* SrSn2Se4 [Fdd2]: optB88-vdW E_f -0.87 eV atom⁻¹
* tetragonal spinel zinc manganese oxide: BEEF-vdW (remark: without LO-TO splitting) highest Γ-point phonon frequency 630 cm-1; vs experiment: highest zone-centre phonon = 679 cm⁻¹ (tetragonal spinel, ceramic, 300 K, micro-Raman scattering)
* Re4Si7 [#8], r2SCAN-optimized structure: HISS theoretical band-gap energy 0.48 eV; vs experiment: ReSi1.75 (alloy, triclinic, P1): band gap = 0.12 eV (298 K, indirect, optical measurements)
* cubic dimagnesium silicide, r2SCAN-optimized structure: G0W0@r2SCAN theoretical band-gap energy 0.77 eV; vs experiment: band gap = 0.8 eV (approximate value)
* tungsten oxide tetrafluoride [#2]: vdW-DF2 mean atomic volume 15.1 Å³ per atom; vs experiment: WOF4 (C2/m): volume = 14.86 Å³/atom (diffraction)
* Lu5In3 [P63/mcm]: PBE0 E_f -0.45 eV atom⁻¹
* C15 HfZn2 [Fd-3m]: optB88-vdW longitudinal sound speed cl 4.25 km/s, shear sound velocity 2.31 km/s, Debye temperature TD 302 K; vs experiment: Debye temperature = 289 K (cubic Laves, MgCu2 type, calorimetric, low-temperature heat capacity)
* zinc-blende mercuric telluride: r2SCAN+D3 TO phonon frequency at Γ 105 cm-1; vs experiment: zone-centre TO phonon = 14.63 meV (zinc blende, 290 K, neutron scattering)